Formula & Symmetry & System & experiment & Theory & Remark & Result \\
\hline
ZrTe$_{2}$S$_{6}$ & C2/m & (001) plane strained biaxially by -1% & - & r²SCAN+D3(BJ) & - & longest Zr–neighbour distance in the first coordination sphere 2.581 Å; (001) out-of-plane strain 0.454 % \\
Ta3N & P-6m2 & - & - & PET-MAD-S 1.6 (machine-learned potential) & without LO-TO splitting & top zone-centre optical mode 587 1/cm \\
HfCl$_{2}$IBr & Pc & - & - & GAM & doubtful: it includes the strain energy of another functional's geometry & mixing enthalpy with respect to P2/c HfCl$_{2}$Br$_{2}$ and P2/c HfCl$_{2}$I$_{2}$ 1.482 meV/atom \\
β-YAl$_{3}$ & R$\bar{3}$m & - & - & mBEEF & - & average DOS within approximately ±0.4 eV of the Fermi level 0.318 states/eV per atom; total energy with respect to the P63/mmc structure 4.73 meV/atom \\
Sc$_{2}$CuAl & P4/mmm & - & - & LAK & - & average DOS within approximately ±0.2 eV of the Fermi level 0.564 states/eV per atom; average band velocity magnitude at E$_{F}$ 4.030 10⁵ m/s \\
FeCu3 & P4/mmm & - & - & HSE06 & - & single-crystal elastic constant C33 142.8 GPa; single-crystal elastic constant C44 59.03 GPa; largest on-site spin moment 3.489 Bohr magnetons; Poisson's ratio (Hill) 0.339 \\
WCrO$_{4}$ & Immm & - & - & HSE06 & - & magnetic moment per atom 0.00 Bohr magnetons per atom \\
InAl4N2As3 & R3m & - & - & r²SCAN & - & average DOS within approximately ±0.2 eV of the Fermi level 0.055 states/eV per atom; VRH shear modulus G 32.69 GPa; E$_{Hill}$ 87.85 GPa; single-crystal elastic constant C11 129.2 GPa; single-crystal elastic constant C12 87.38 GPa; single-crystal elastic constant C13 51.89 GPa \\
RbCdYF6 & P312 & - & - & SevenNet-0 (machine-learned potential) & - & formation energy -3.14 eV atom⁻¹ \\
Ga$_{5}$P$_{2}$As$_{2}$Sb & R3m & (10$\bar{1}$0) plane strained biaxially by -0.5% & - & PBEsol0+SOC & - & theoretical lowest direct bandgap 1.032 eV; energy difference ΔE with respect to the unstrained lattice 0.585 meV/atom; average in-plane stress (σ$_{xx}$ + σ$_{yy}$)/2 (tensile > 0) -0.850 GPa \\
LaYPd$_{2}$O$_{5}$ & Pm & - & - & r²SCAN & - & average electronic part of the relative permittivity 6.568; long-wavelength index of refraction (isotropic average) 2.563 \\
Bi$_{2}$OS$_{2}$ & P4/nmm & +2.25% shear, axes [001] and [100] & Bi2OS2 (P4/nmm): optical gap 0.99 eV (from a Tauc plot that assumes a direct transition, at an unstated temperature, by diffuse reflectance, on a powder) & HSE12+SOC & - & theoretical band gap 0.70 eV \\
Hf$_{4}$ON & Cmmm & - & - & rev-vdW-DF2 & - & average DOS within approximately ±0.2 eV of the Fermi level 0.401 states/eV per atom \\
AgZnAlSe$_{3}$ & Cm & - & - & r²SCAN+D3(BJ) & - & electron effective mass 0.15 m_e \\
NiAsSe & Pmn2$_{1}$ & - & - & TM & - & average DOS within approximately ±0.2 eV of the Fermi level 0.549 states/eV per atom \\
La$_{4}$GeP & P4/mmm & - & - & PBEsol & - & lowest optical phonon frequency at Γ (imaginary shown as negative) 62.89 1/cm; basal-plane ρ$_{e}$-ph at 300 K 39.28 μΩ·cm; 300 K lattice-scattering resistivity along c 39.74 μΩ·cm; electron-phonon coupling constant λ 0.350; mean free path of electrons at 300 K 5.420 nm \\
WMo$_{3}$Te$_{8}$ & Imm2 & (010) plane strained biaxially by -1.5% & - & rVV10 & without LO-TO splitting & top zone-centre optical mode 274 1/cm \\
HfSe & P-6m2 & - & - & r²SCAN & - & bulk modulus K 139 GPa \\
GeSi$_{5}$ & I$\bar{4}$m2 & -2.4% axial strain in the [001] direction & - & B1WC & - & theoretical band gap 0.88 eV \\
BaYAu2 & P4/mmm & - & - & MS-B86bl & - & theoretical band gap 0.00 eV \\
YZnSbS & R$\bar{3}$m & - & - & rVV10 & - & single-crystal elastic constant C11 87.44 GPa; single-crystal elastic constant C12 50.58 GPa; single-crystal elastic constant C13 35.29 GPa; single-crystal elastic constant C33 94.93 GPa; single-crystal elastic constant C44 2.40 GPa \\
In$_{2}$GaAl$_{2}$P$_{3}$Sb$_{2}$ & Cm & - & - & r²SCAN+D3(BJ) & - & V/N 25.3 Å³ per atom \\
Ca4TaSbN6 & C2 & - & - & PBEsol & - & longitudinal sound velocity v$_{l}$ (polycrystalline) 5.984 km/s; speed of sound (shear waves, polycrystal) 3.056 km/s; Θ$_{D}$ (elastic) 409.1 K \\
CaHfGeO5 & C2/c & - & - & r²SCAN & - & low-frequency dielectric constant 21.5 \\
Ti$_{2}$Sn & I4/mmm & - & - & HISS & without LO-TO splitting & top zone-centre optical mode 294 1/cm \\
Au & Fm$\bar{3}$m & -1.5% axial strain in the [001] direction & unstrained Au (Fm-3m): plasma energy 9 eV (approximate, Drude plasma energy), plasma energy 9.01 eV (unscreened Drude value), plasma energy 9.1 eV (Drude plasma energy) & OFR2 & - & average DOS within approximately ±0.2 eV of the Fermi level 0.281 states/eV per atom; average band velocity magnitude at E$_{F}$ 13.60 10⁵ m/s; isotropically averaged Drude plasma energy 8.976 eV; ħω_p,ab 8.985 eV; Drude plasma frequency for light polarized along c 8.958 eV; directionally averaged resistivity–mean free path product 8.396 10⁻¹⁶ Ω m² \\
CsRb2BiF6 & R3 & - & - & PBEsol & - & single-crystal elastic constant C13 17.22 GPa; single-crystal elastic constant C33 23.23 GPa; single-crystal elastic constant C44 10.50 GPa; Poisson's ratio (Hill) 0.331; longitudinal sound velocity v$_{l}$ (polycrystalline) 2.788 km/s; speed of sound (shear waves, polycrystal) 1.401 km/s \\
CuAg$_{3}$Si$_{2}$Se$_{6}$ & P1 & at a pressure of 1.5 GPa & - & LDA & - & V/N 22.0 Å³ per atom \\
IrAgCuGa & F$\bar{4}$3m & - & - & r²SCAN+rVV10+SOC & - & V/N 13.9 Å³ per atom \\
InNbO$_{4}$ & C2/m & - & - & PBEsol & - & lowest optical phonon frequency at Γ (imaginary shown as negative) 39.67 1/cm; average electronic part of the relative permittivity 4.295; long-wavelength index of refraction (isotropic average) 2.072 \\
Ag$_{10}$InSn & C2/m & (001) plane strained biaxially by -3% & - & HSE06 & doubtful & average DOS within approximately ±0.4 eV of the Fermi level 0.258 states/eV per atom; energy difference ΔE with respect to the unstrained lattice 3.893 meV/atom \\
KYLuF$_{7}$ & Amm2 & - & - & SevenNet-0 (machine-learned potential) & - & formation energy -3.88 eV atom⁻¹ \\